compound & space group & system & method & volume per atom [A^3/atom] & measured \\
\hline
Au & Fm-3m & at 16 GPa & GGA-PBE & 16 & Au (Fm-3m) at ambient pressure: volume = 16.88 Å³/atom (293 K, diffraction) \\
α-quartz silica & - & - & GGA-PBE & 13 & volume = 12.58 Å³/atom (diffraction) \\
BiScO$_{3}$ (bismuth scandate) & P4mm, tetragonal & at 8 GPa & MACE-MPA-0 (machine-learned potential) & 14 & BiScO3 (C2) at ambient pressure: volume = 13.73 Å³/atom (diffraction) \\
Sr$_{2}$FeOsO$_{6}$ & I4/mmm, tetragonal & - & GGA-PBE & 13 & - \\
pyrochlore Y2Ge2O7 & Fd-3m & -1.2% uniaxial strain along [111] & PET-MAD-S 1.6 (machine-learned potential) & 11 & unstrained Y2Ge2O7 (P43212): volume = 13.01 Å³/atom (295 K, diffraction) \\
Zn$_{2}$PdAl & F$\bar{4}$3m, cubic & - & r²SCAN & 14 & - \\
InGaAs2 & C2 & P-4m2 order & GGA-PBE & 27 & - \\
MnFe$_{2}$Ni$_{2}$ & I4mm, tetragonal & +1% uniaxial strain along [001] & MEAM (force field) & 12 & - \\
Ni$_{5}$Ge$_{3}$ & C2/c, monoclinic & +1% uniaxial strain along [001] & GGA-PBEsol & 12 & - \\
cubic perovskite lead metastannate & - & started as Pm-3m & GGA-PBE & 14 & PbSnO3 (Fd-3m): volume = 15.39 Å³/atom (diffraction) \\
CaIrO3-type gallium oxide & - & - & GGA-PBEsol & 9 & Ga2O3 (C2/m): volume = 10.44 Å³/atom (273 K, diffraction) \\
α-sodium aluminate & - & - & SevenNet-l3i5 (machine-learned potential) & 10 & - \\
ScBi$_{2}$FeO$_{6}$ & R3, rhombohedral & +0.5% biaxial strain in the (0001) plane & GGA-PBEsol & 13 & - \\
W$_{3}$MoO$_{12}$ & I4mm, tetragonal & -0.8% uniaxial strain along [110] & PET-OMAD-S (machine-learned potential) & 14 & - \\
TiHfCN & P4/mmm, tetragonal & -2.4% biaxial strain in the (100) plane & GGA-PBE & 11 & - \\
Mo6LaSe8 & R-3 & - & MACE-MPA-0 (machine-learned potential) & 22 & - \\